rhombohedral CoNi₂Zn [R3̄m], (112̄0) surface plane, 5.0-Å-thick slab
functional: hybrid DFT (HSE06)
theoretical band gap: 0.00 eV

cubic CuSn₂ [Fm3̄m], (110) surface plane, 11.3-Å-thick slab
functional: hybrid DFT (HSE06)
theoretical band gap: 0.00 eV

tetragonal BaMgO₂ [P4/nmm], (100) surface plane, 9.8-Å-thick slab
functional: OFR2
theoretical band gap: 2.81 eV

tetragonal Sr₂Fe₂OSe₂F₂ [I4/mmm], (100) surface plane, 6.0-Å-thick slab
functional: hybrid DFT (HSE06)
remark: doubtful: the result may owe much to the strain of another method's geometry
theoretical band gap: 0.00 eV

ScNiCu [Cmcm]
functional: DFT (r2SCAN)
theoretical band gap: 0.00 eV

hexagonal Zr₃Ti₃Sn₂Pb [P6̄2m]
functional: DFT (r2SCAN)
theoretical band gap: 0.00 eV

forsterite (Mg₂SiO₄) [Pnma]
functional: hybrid DFT (HSE06)
theoretical band gap: 6.73 eV
measured: band gap 8.7 eV (forsterite, 300 K, normal-incidence specular reflectance)

Ta₂Fe₃Co, film, in (101̄0) orientation,, thickness: approx. 12 Å, indexing: ordered cell
functional: vdW-DF2
theoretical band gap: 0.00 eV

orthorhombic CaCu₂GaGe [Imm2], (100) surface plane, 12.0-Å-thick slab
functional: HSE03
theoretical band gap: 0.00 eV

Hf2ZrS4Se2 [C2], sheet, 2 layers
functional: DFT (LDA)
theoretical band gap: 0.72 eV

Sn6SiGe3 [Imm2]
functional: hybrid DFT (HSE06)
theoretical band gap: 0.00 eV

hexagonal MnSe [P6₃mc], (101̄0) surface plane, 7.2-Å-thick slab
functional: hybrid DFT (HSE06)
remark: not the ground state
theoretical band gap: 2.12 eV
measured: MnSe (P63mc): band gap 3.5 eV (nanostructure, optical gap)

rhombohedral Na₄AgCl₅ [R3̄m], (112̄0) surface plane, 7.9-Å-thick slab
functional: BLYP
theoretical band gap: 3.11 eV

orthorhombic In₃Al₂N₂P₃ [Imm2], (010) surface plane, 5.8-Å-thick slab
functional: hybrid DFT (HSE06)
theoretical band gap: 0.91 eV

perovskite MnTiO₃, (001) surface plane, 10.2-Å-thick slab
functional: hybrid DFT (HSE06)
remark: not the ground state; doubtful: the cells may differ in a second way, such as a distortion that only some of them made, so their differences needn't come from the stated change
theoretical band gap: 3.15 eV

Au7Cu2 [P-62m], (10-10) surface, 6.7 Å film
functional: DFT (PBEsol)
theoretical band gap: 0.00 eV